## La4Y6Pd3Pt in P1, no. 1
PET-OMat-S (machine-learned potential) results
G_VRH: 21.61 GPa
Hill-averaged Young's modulus: 55.83 GPa
maximum phonon frequency at Γ (simulation cell): 157.1 1/cm
energy of mixing ΔE_mix (reference states: La2Y3Pt2 and La2Y3Pd2, both in space group C2/m): -0.718 meV/atom
νH: 0.292
polycrystalline longitudinal elastic wave velocity vl: 3.318 km s⁻¹

## K3H2F in I4/mmm, no. 139, neutral missing K atom (v_K) (next to 4 F and 2 H), 30-atom supercell
r2SCAN+rVV10 results
theoretical largest gap near EF: 4.427 eV
theoretical energy gap between occupied and unoccupied states: 0.000 eV

## hafnium disulphide (HfS2), Nb-on-Hf substitution (Nb_Hf) in a sheet, 1 in every 16 substituted
HISS results
remark: doubtful
conduction band minimum below the vacuum level: 5.20 eV

## orthorhombic iron disilicide
r2SCAN results
cell parameter a: 9.815 Å
unit-cell edge length b: 7.704 Å
cell length c: 7.755 Å
observed: a = 9.879, b = 7.801, c = 7.837 Å (polycrystal, 295 K, powder X-ray diffraction, on the paper's own axes)

## (010)-oriented ordered Cs0.4Li0.6Br surface in C2/m, no. 12, film thickness 6.5 Å
PBEsol results
ionisation energy: 5.66 eV

## CdZn4SSe4 in I-4m2, no. 119, neutral S interstitial (S_i), 30-atom supercell
HSE06 results
theoretical largest gap near EF: 2.008 eV
theoretical energy gap between occupied and unoccupied states: 2.008 eV

## Sn5Se6 in C2/m, no. 12, In-on-Sn substitution (In_Sn) (site 3 of 3), dopant: In, 5%
mBEEF results
DOS within ~0.4 eV of EF: 0.372 states/eV per atom

## Fe5Ir in P4/mmm, no. 123
PBEsol results
magnetic moment per atom: 1.92 μB/atom

## AgAl5 in P4/mmm, no. 123
r2SCAN results
DOS within ~0.4 eV of EF: 0.349 states/eV per atom

## VNbO4 in C2/c
HSE06 results
cell parameter a: 6.560 Å
unit-cell edge length b: 10.29 Å
cell length c: 4.860 Å

## (100)-oriented SrNi5P2 surface in Immm, no. 71, film thickness 9.1 Å
r2SCAN results
surface energy σ: 1.30 J m-2

## SrCa5Zn6 in Cmmm
r2SCAN results
cell parameter a: 5.258 Å
unit-cell edge length b: 15.77 Å
cell length c: 7.275 Å
D_calc: 3.745 g/cm³
mean nearest-neighbor separation: 3.145 Å
shortest interatomic distance d_min: 3.125 Å

## NaO3 in Imm2, (010) surface, 10.8 Å film
HSE03 results
DOS within ~0.2 eV of EF: 0.261 states/eV per atom

## CaIrAl6 in P4/mmm
LDA results
DOS within ~0.4 eV of EF: 0.366 states/eV per atom

## Sr2SnTiO6 in Fm-3m, no. 225
PBEsol results
maximum phonon frequency at Γ (simulation cell): 820.4 1/cm

## AgSnMnTe3 in P21/m, (100) surface, 15.1 Å film
r2SCAN results
E_vac − EF: 4.65 eV

## ScZr2Al in P4/mmm, Hf substituting for Zr, 25% Hf
LDA results
DOS within ~0.4 eV of EF: 0.970 states/eV per atom

## (11-20)-oriented Pt2NiSi4 surface in R-3m, no. 166, film thickness 3.8 Å
PBEsol results
DOS within ~0.2 eV of EF: 0.349 states/eV per atom

## trigonal potassium hexahydridosilicate
PBEsol results
θD from elastic constants: 415.2 K

## (10-10)-oriented NiCu2Zn3 surface in P-3m1, no. 164, film thickness 3.5 Å
r2SCAN results
mean nearest-neighbor separation: 2.355 Å
separation of the film's two opposite outermost atomic planes: 3.225 Å
shortest interatomic distance d_min: 2.268 Å

## Ac2MnNiO6 in C2/m, no. 12, Pb-on-Mn substitution (Pb_Mn), 1 in every 4 substituted
r2SCAN+rVV10 results
net spin magnetisation per cell: 17 μB
largest local spin magnetic moment μ_spin: 2.826 μB

## YRu2GeC in Cmcm, no. 63, La-on-Y substitution (La_Y), dopant: La, 16.7%
SOGGA results
DOS within ~0.4 eV of EF: 0.609 states/eV per atom

## Cd4HgS3Se2 in Cm, Zn substituting for Cd (next to 4 Se), 1 in 12
PBEsol results
substitution energy: -0.24 eV

## ordered HfS0.5Te1.5 in P-3m1, no. 164
MACE-MPA-0+D3(BJ) (machine-learned potential) results
formation energy: -1.01 eV atom⁻¹